When monoclinic ZrO2 (P21/c) is calculated with DFT-HSE06, the calculated direct band gap is 5.28 eV. When it is measured, the smallest direct gap is 5.3 eV (monoclinic, electron energy loss spectroscopy).
We ran DFT-r2SCAN on Prussian blue analogue CdPdC₆N₆ and found that its calculated direct band gap is 4.67 eV.